DFT results

Calculations on InBP2 [P-4m2] with HSE06 yield a computed band gap of 0.8 eV. Calculations on Mg2TeSe [Cm, no. 8] with PBEsol yield a B0 of 41 GPa. With GFN1-xTB (tight binding), we obtain for 2H-SiGe (-2.4% biaxial strain in the (0001) plane, other dimensions held) (remark: doubtful) an electron effective mass m* of 0.35 m_e. Calculations on rock-salt lead selenide (-1% biaxial strain in the (111) plane) with PBE0 yield a computed Eg (direct) of 1.307 eV. When unstrained PbSe (rocksalt, Fm-3m) is measured, the smallest direct gap is 0.29 eV (300 K). With PBEsol, we obtain for rhombohedral germanium telluride a computed band gap of 0.3 eV. As measured, it has a band gap of 0.6 eV (distorted rock salt). With PBE0@PBE, we obtain for cubic perovskite lithium barium fluoride (at 2 GPa) a computed Eg (direct) of 9.721 eV. Experimentally, LiBaF3 (Pm-3m) at ambient pressure has a band gap of 9.8 eV. With MACE-MPA-0 (machine-learned potential), we obtain for TiPdSi [P4/nmm] a B0 of 129 GPa. Calculations on NbIrCo2 [P4/mmm, no. 123] with PBEsol (remark: without LO-TO splitting) yield an ω_max(Γ) of 241 cm^-1. With PBEsol, we obtain for TiO2 [Pnma] a formation energy per atom of -3.1 eV per atom. Experimentally, TiO2 (rutile, P42/mnm) has a formation enthalpy of -945 kJ/mol (298.15 K). With HSE06, we obtain for In2AlSbAs2 [I-4m2] a computed Eg (direct) of 0.784 eV. With MS2, we obtain for TaNb [Pm-3m, no. 221] (remark: doubtful: it includes the strain energy of another functional's geometry) a ΔH_mix from the Im-3m end members Nb and Ta of -2.279 meV/atom. With PBEsol, we obtain for NaCaAs [P4/nmm, no. 129] a calculated density of 2.582 g/cc, an avg. NN distance rNN of 2.866 Å, a cell parameter a of 5.003 Å, a c-axis lattice parameter of 7.090 Å and a Ca-site bond length averaged over the 4 nearest neighbours of 2.904 Å. With PBEsol, we obtain for Ta2WCN2 [P-6m2, no. 187] a ρ(300 K) of 54 micro-ohm cm. With GFN1-xTB (tight binding), we obtain for titanium [Fm-3m, no. 225] a ΔE vs. HCP of -12.78 meV/atom. With PET-OMAD-S (machine-learned potential), we obtain for rock-salt rubidium bromide [Fm-3m, no. 225] (at 1.5 GPa) a cell volume per atom of 37 Å³/atom. In the lab, RbBr (Fm-3m) at ambient pressure shows a volume of 40.65 Å³/atom (diffraction). With GW (G0W0 from PBEsol), we obtain for zinc-blende gallium arsenide [F-43m, no. 216] (-1.5% uniaxial strain along [110], other dimensions held) a computed Eg (direct) of 1.349 eV. When unstrained GaAs (zincblende, F-43m) is measured, the band gap is 1.43 eV. Calculations on ScAlN2 [P3m1, no. 156] with PBEsol yield an orientationally averaged effective hole mass (harmonic average) of 2.904 m_e. With PET-OMat-S (machine-learned potential), we obtain for TaWN [P3m1] a Hill shear modulus of 33.25 GPa, a polycrystalline Young's modulus (Hill) of 95.77 GPa, an elastic stiffness c11 of 297.5 GPa, an elastic stiffness c12 of 218.5 GPa, an elastic stiffness c13 of 262.9 GPa and an elastic stiffness c33 of 388.2 GPa. Calculations on boron nitride [F-43m, no. 216] (-3% biaxial strain in the (110) plane, other dimensions held) with PBEsol yield an orientationally averaged effective hole mass (harmonic average) of 0.520 m_e, a strain energy per atom of 37.72 meV/atom and a mean in-plane stress σ∥ (positive = tensile) of -35.91 GPa. With PET-OMat-S (machine-learned potential), we obtain for RuCuAl2 [P4/mmm] a B0 of 154 GPa. Calculations on trigonal yttrium oxyfluoride with PET-OMat-S (machine-learned potential) yield a cell volume per atom of 13 Å³/atom. Measurements on it find a volume of 13.10 Å³/atom (diffraction). Calculations on CuAu-ordered GaAlN2 [P-4m2, no. 115] with LAK yield an orientationally averaged effective hole mass (harmonic average) of 0.561 m_e. Calculations on zinc-blende ZnS [F-43m] with PBEsol yield a formation energy per atom of -0.8 eV per atom. As measured, it has a formation enthalpy of -206 kJ/mol (sphalerite, 298 K). Calculations on TaMoN [P3m1] with PET-OMat-S (machine-learned potential) yield an elastic stiffness c44 of 60.57 GPa, a Voigt-Reuss-Hill Poisson ratio ν_VRH of 0.358, a polycrystalline longitudinal elastic wave velocity vl of 5.319 km s⁻¹, a polycrystalline transverse sound velocity of 2.504 km s⁻¹ and a Debye temperature ΘD from the average sound velocity of 356.9 K.